DFT results

With DFT (PBEsol), we obtain for GaAl2P2Sb (Imm2, No. 44) (keeping the GaAl2P2As lattice) a compression modulus of 102 GPa.
With PET-OMat-S (machine-learned potential), we obtain for TiWN (P3m1, No. 156) a compression modulus of 237 GPa.
With r2SCAN+rVV10, we obtain for chromium disilicide (I4/mmm, No. 139) a compression modulus of 220 GPa. When CrSi2 (P6222) is measured, the bulk modulus is 172 GPa (single crystal).
With rVV10, we obtain for β-iron selenide (P4/nmm, No. 129) (remark: doubtful: the cells may be in different spin or electronic states, so their differences needn't come from the stated change) a compression modulus of 42 GPa. In the lab, FeSe (P4/nmm) shows a bulk modulus of 30 GPa (tetragonal, high-pressure X-ray diffraction).